Simulation summary

Crystal & Space group & Method & Formation energy from the elements [eV atom⁻¹] & experiment \\
\hline
monoclinic silicon(IV) oxide & P2_1/c & GGA-PBE & -2.54 & SiO2 (P3221): formation enthalpy -910.6 kJ/mol (298.15 K, CODATA key value) \\